First-principles data

Experiment gives WSe2 (P63/mmc) a volume of 20.15 Å³/atom (diffraction). Calculations on 2H-WSe2 [P63/mmc] with rev-vdW-DF2 yield a volume per atom of 21 Å^3/atom.

In experiments on Ir1 Sn2 (Fm-3m), the volume is 21.22 Å³/atom (diffraction). With vdW-DF3-opt2, we obtain for Ir1 Sn2 [Fm-3m, cubic] a volume per atom of 22 Å^3/atom.

In the lab, Cs2TlAgBr6 (Fm-3m) shows a = 11.08 Å. With B3LYP, we obtain for Cs2TlAgBr6 [Fm-3m] an a of 11.476 angstrom.

When Bi1 K1 Se2 (R-3m) is measured, a = 4.264, c = 23.029 Å (298 K, diffraction). With DFT-PBE, we obtain for Bi1 K1 Se2 [R-3m, rhombohedral] an a of 4.319 angstrom and a lattice parameter c of 23.302 angstrom.

With r²SCAN+D3, we obtain for CeNi2Al3 [P6/mmm] a ΔH_f of -0.6 eV per atom.

With revPBE, we obtain for Sc5Sn3 [P63/mcm] a ΔH_f of -0.7 eV per atom.

Experiment gives LiAlSi2O6 (C2/c) a shear modulus of 72 GPa (spodumene, single crystal, 298 K, isotropic average) and a Poisson's ratio of 0.26 (spodumene, isotropic Voigt-Reuss-Hill average from single-crystal elastic constants). Experiment gives LiAlSi2O6 (keatite type, P41212) a Young's modulus of 118 GPa (ceramic). Calculations on spodumene (LiAlSi2O6) with HSE06+D3 yield a rigidity modulus μ of the isotropic aggregate of 87.3 GPa, an aggregate Young's modulus of 220 GPa, an isotropic transverse contraction ratio of 0.260, a C11 of 237 GPa, a C12 of 102 GPa and a C13 of 114 GPa.

As measured, Cu1 Mg2 (Fddd) has a formation enthalpy of -29.5 kJ/mol (orthorhombic, 298 K). Calculations on Cu1 Mg2 [Fddd, orthorhombic] (r²SCAN-relaxed geometry) with RPA yield a ΔH_f of -0.1 eV per atom.

With r²SCANh, we obtain for α-manganese sulfide [Fm-3m, cubic] (r²SCAN-relaxed geometry) a computed energy band gap of 2.7 eV.

In the lab, P2 S8 Zn3 (P-4n2) shows a volume of 21.31 Å³/atom (diffraction). Calculations on P2 S8 Zn3 [P-4n2, tetragonal] with MS2 yield a volume per atom of 21 Å^3/atom.

Calculations on indium vanadate (InVO4) [Cmcm, orthorhombic] with r²SCANh yield a ΔH_f of -2.3 eV per atom.

Calculations on chalcopyrite AgFeSe2 [I-42d, tetragonal] with HSEsol yield an a of 5.880 angstrom and a lattice parameter c of 10.920 angstrom.

Experimentally, CrB (Cmcm) has a = 2.967, b = 7.853, c = 2.927 Å (polycrystal, X-ray diffraction, on the paper's own axes). Calculations on orthorhombic chromium monoboride with BEEF-vdW yield an a of 2.928 angstrom, a unit-cell parameter b of 7.849 angstrom and a lattice parameter c of 2.916 angstrom.

With DFT (LDA), we obtain for Zr2InC MAX phase [P63/mmc] a rigidity modulus μ of the isotropic aggregate of 91.0 GPa, an aggregate Young's modulus of 223 GPa, an isotropic transverse contraction ratio of 0.228, a C11 of 277 GPa, a C12 of 73.3 GPa and a C13 of 72.1 GPa.

As measured, GaTe (C2/m) has a = 17.404, b = 4.077, c = 10.456 Å (on the paper's own axes). Calculations on monoclinic gallium telluride [C2/m, monoclinic] with DFT (LDA) yield an a of 16.884 angstrom, a unit-cell parameter b of 4.052 angstrom, a lattice parameter c of 10.230 angstrom and a unit cell parameter beta of 102.78 degrees.

Experimentally, Cu3SbSe3 (Pnma) has a volume of 20.70 Å³/atom (diffraction). Calculations on bytízite (Cu3SbSe3) with DFT-r2SCAN yield a volume per atom of 21 Å^3/atom.